First-principles data

Within r2SCAN meta-GGA, Au<sub>6</sub>Ag<sub>2</sub>In [#12] is found to have a volume of 17.9 Å³ per atom.
BaAu<sub>3</sub>TlIn<sub>2</sub> [#6] was studied in SevenNet-l3i5 (machine-learned potential), where its volume equals 26.1 Å³ per atom.
Within DFT (PBEsol), Mo<sub>3</sub>SiGe<sub>5</sub> [#5] is found to have a volume of 14.6 Å³ per atom.
Within PET-OMAD-S+D3(BJ) (machine-learned potential), Li4Bi4SeS3 [Cm] is found to have a volume of 22.3 Å³ per atom.
In experiments on Y2O3 (Ia-3), the volume is 14.87 Å³/atom (diffraction). monoclinic Y<sub>2</sub>O<sub>3</sub> [#12] was studied in r2SCAN meta-GGA, where its volume equals 13.8 Å³ per atom.
Within PET-OMAD-S (machine-learned potential), Al<sub>5</sub>AsTe<sub>3</sub>Se [#44] is found to have a volume of 22.0 Å³ per atom.
Within HSE06 hybrid DFT, Ti<sub>4</sub>GeN<sub>2</sub>O [#38] is found to have a volume of 11.1 Å³ per atom.
WPt<sub>3</sub> [#194] was studied in r2SCAN meta-GGA, where its volume equals 15.3 Å³ per atom.
Within DFT (PBEsol), CoSnPb [#127] is found to have a volume of 19.0 Å³ per atom.
Be<sub>2</sub>Hg<sub>8</sub>Se<sub>6</sub>Te<sub>3</sub>S [#5] was studied in r2SCAN meta-GGA, where its volume equals 28.2 Å³ per atom.
ScTaO4 [P21] was studied in DFT (PBEsol), where its volume equals 10.8 Å³ per atom.
Within r2SCAN meta-GGA, CaGa<sub>2</sub>AsPO<sub>7</sub> [#146] is found to have a volume of 15.0 Å³ per atom.
Within PET-OMAD-S (machine-learned potential), Y<sub>2</sub>NbVSe<sub>8</sub> [#82] is found to have a volume of 24.7 Å³ per atom.
Hf<sub>2</sub>ZrS<sub>4</sub>Se<sub>2</sub> [#5] was studied in rVV10, where its volume equals 24.0 Å³ per atom.
Within HSE06 hybrid DFT, SrAgAl<sub>5</sub>Ga [#99] is found to have a volume of 20.4 Å³ per atom.
Within r2SCAN meta-GGA, Ge<sub>5</sub>SnSiC [#8] is found to have a volume of 20.6 Å³ per atom.
Within r2SCAN meta-GGA, Ag<sub>2</sub>GeS<sub>2</sub>Se [#36] is found to have a volume of 23.5 Å³ per atom.
In<sub>3</sub>Ga<sub>2</sub>As<sub>3</sub>Sb<sub>2</sub> [#22] was studied in DFT (PBEsol) (remark: doubtful: it relaxed to a cell whose proportions differ from the given one's by over 8%), where its volume equals 28.4 Å³ per atom.
In the lab, NbAu2 (P6/mmm) shows a volume of 16.69 Å³/atom (diffraction). NbAu<sub>2</sub> [#63] was studied in DFT (PBEsol), where its volume equals 16.9 Å³ per atom.
SmMnSi [#129] was studied in MACE-MPA-0 (machine-learned potential), where its volume equals 19.7 Å³ per atom.
Within r2SCAN meta-GGA, MnCo<sub>2</sub>Ni<sub>4</sub>Pt [#42] is found to have a volume of 11.7 Å³ per atom.
AuBe5-type HfNi<sub>5</sub> was studied in PET-OMat-S (machine-learned potential), where its volume equals 12.3 Å³ per atom.
Within DFT (PBEsol), Cs<sub>2</sub>NaTiBr<sub>6</sub> [#225] is found to have a volume of 32.0 Å³ per atom.
Within PET-OMat-S (machine-learned potential), In3GaAs3P [P4/mmm] is found to have a volume of 22.2 Å³ per atom.